1. AlGaSc2Se6 (#8): SevenNet-l3i5+D3(BJ) (machine-learned potential) bulk modulus B 52 GPa
2. Gd3Cu11B4 (P6/mmm): PBE+U formation enthalpy 0.0 eV per atom
3. LuSbAs (#5), uniaxial strain ε = +3% along [010]: PET-OMat-S (machine-learned potential) strain energy Es 8.415 meV atom⁻¹, σ (uniaxial, tension positive) 3.580 GPa
4. InNi3 (#221): GGA-PBEsol formation enthalpy -0.1 eV per atom [observed: InNi3 (P63/mmc): formation enthalpy -46.93 kJ/mol, or -0.1216 eV/atom (298.15 K, experimental value quoted from Schmid)]
5. Al2TaNbN4O2 (P1), -2.4% uniaxial strain along [100]: GGA-PBE strain energy Es 3.488 meV atom⁻¹, σ (uniaxial, tension positive) -2.691 GPa
6. Hg3SSe2 (#164): r²SCAN (remark: doubtful) electronic density of states near the Fermi level (within about 0.2 eV) 0.436 states/eV per atom
7. VCoSnO4 (#74): r²SCAN computed gap between occupied and unoccupied bands at the sampled k-points (may overestimate the band gap, reported as 0 below 0.1 eV) 0.00 eV
8. ScY2LaO6 (#146): GGA-PBE CBM effective mass 0.89 m₀
9. MnFeNi6 (P4/mmm), -2.4% biaxial strain in the (001) plane: GGA-PBEsol relative change in the (001) interplanar spacing 2.590 %
10. chalcopyrite ZnGeAs2 (I-42d), +1.5% uniaxial strain along [001]: DFT-LDA wavenumber of the lowest-lying optical phonon at the Brillouin zone centre (negative if imaginary) 69.36 cm^-1
11. AlGaCu2S4 (#82), +0.75% (001) biaxial strain: mBJ computed smallest valence-to-conduction band gap at the same k-point 1.683 eV
12. ordered GeS0.5Se0.5, sheet: PBE0@PBE computed band gap 2.0 eV
13. CrB-type CaSi: GGA-PBE wavenumber of the lowest-lying optical phonon at the Brillouin zone centre (negative if imaginary) 144.5 cm^-1
14. FeLaSi (#109): GGA-PBEsol electronic density of states near the Fermi level (within about 0.2 eV) 1.256 states/eV per atom, spin polarisation in the vicinity of the Fermi level -42.23 %, largest atomic spin magnetic moment 1.700 μB
15. polar orthorhombic ZrO2: LAK computed band gap 4.5 eV [observed: ZrO2 (phase not stated): band gap 5.8 eV (indirect)]
16. Zr2PbSrO6 (#25): SevenNet-l3i5 (machine-learned potential) bulk modulus B 118 GPa
17. ordered CdTe0.25Se0.75 (#215), at the lattice parameters of Hg4TeSe3: PET-OMAD-S (machine-learned potential) G_VRH 15.13 GPa, aggregate Young's modulus Y (VRH) 40.71 GPa, elastic stiffness coefficient c11 55.78 GPa, elastic stiffness coefficient c12 37.98 GPa, elastic stiffness coefficient c44 21.58 GPa, Poisson's ratio νH in the Hill approximation 0.345
18. V2MgO6 (#225): PET-MAD-S 1.6+D3(BJ) (machine-learned potential) volume 11 Å³/atom [observed: V2MgO6 (C2/m): volume 11.28 Å³/atom (diffraction)]
19. Zn4CdS4Te (#160): GGA-PBE formation enthalpy -0.6 eV per atom
20. AlNiTi (#38): GGA-PBE net magnetic moment μ 0.2 Bohr magnetons per atom
21. AlGaInSb3 (#156), uniaxial strain ε = +0.75% along [1-100]: PET-OMat-S (machine-learned potential) strain energy Es 0.344 meV atom⁻¹, σ (uniaxial, tension positive) 0.453 GPa
22. K2Sb2Al2O7 (#164), under +1.2% shear between [1-100] and [0001]: GGA-PBEsol (remark: without LO-TO splitting) ω_max(Γ) 987 cm^-1
23. ReTiSe4 (#187), at p = 2 GPa: DFT-LDA net magnetic moment μ 0.0 Bohr magnetons per atom
24. HfAl2BaO6 (#123): PET-OMat-S (machine-learned potential) bulk modulus B 187 GPa